DFT results

Within PET-OMAD-S (machine-learned potential), ZrSnSe4 (No. 115) (2 GPa) is found to have an atomic volume of 24 Å^3/atom.
Within GGA-PBEsol, SrCa2F6 (No. 164) (remark: without LO-TO splitting) is found to have a highest Γ-point phonon frequency of 392 cm^-1.
NaLaTa2O6 (No. 123) (-1% equibiaxial strain in (110)) was studied in PET-OMAD-S (machine-learned potential), where its atomic volume equals 13 Å^3/atom.
Within LAK, Ga3AsSb2 (No. 119) (+1.5% equibiaxial strain in (001)) is found to have a mean in-plane stress σ∥ (positive = tensile) of 1.480 GPa.
Within r2SCAN0, ZrO2 (No. 29) (uniaxial ε_[001] = +1.6%, ε⊥ = 0) is found to have a calculated smallest direct gap of 6.706 eV. Measurements on unstrained ZrO2 (monoclinic, P21/c) find a smallest direct gap of 5.3 eV (electron energy loss spectroscopy).
Al2PAs (No. 115) was studied in r²SCAN, where its crystallographic density Dx equals 3.068 g/cm^3, its average nearest-neighbour interatomic distance equals 2.400 Å, its cell parameter a equals 3.940 Å, its unit-cell edge length c equals 5.573 Å and its smallest separation between any aluminum atom and another atom equals 2.387 Å.
Within r2SCAN+D3(BJ), Cu6Hg3As4S12 (R3) is found to have an electron band mass of 0.14 m_e.
cubic CaHfO3 (12 GPa) was studied in GGA-PBE, where its electron band mass equals 0.50 m_e.